Calculated properties

Compound & Symmetry & System & Method & Theoretical band gap Eg [eV] & measured \\
\hline
Si2GeC & C2/m & - & r2SCAN & 0.00 & - \\
Sn₃TeSe₈ & R3̄m & applied [112̄0]–[0001] shear of +2.25% & BEEF-vdW & 0.17 & - \\
Pb₂SrHf₂O₇ & I4/mmm & - & HSE06 & 3.56 & - \\
hexagonal zinc telluride & P6₃mc & - & DD-RSH-CAM & 2.48 & ZnTe (P63mc): band gap = 2.3 eV (nanostructure, micro-photoluminescence of single nanowires at room temperature) \\
In2AlBi3 & Cm & - & optB88-vdW & 0.00 & - \\
Hf₂TiTe₆ & P3̄m1 & ε_biax = +1% in the (0001) plane & vdW-DF2 & 0.00 & - \\
FrRb2I2Br & Cm & - & r²SCAN0 & 5.61 & - \\
TiIrSi2 & Pmc21 & - & MS2 & 0.00 & - \\
InAl₄P₅ & Imm2 & applied [100]–[001] shear of +4.5% & GW (G0W0@r²SCAN) & 2.11 & - \\
Sc₃AlN₄ & C2/m & ε_biax = +1.5% in the (001) plane & r2SCAN & 0.65 & - \\
KRbH₂F₄ & I422 & under 8 GPa & PBE0 & 10.58 & - \\
Al2PAs & R3m & +2.25% biaxial strain in the (0001) plane & RS-DDH & 2.02 & - \\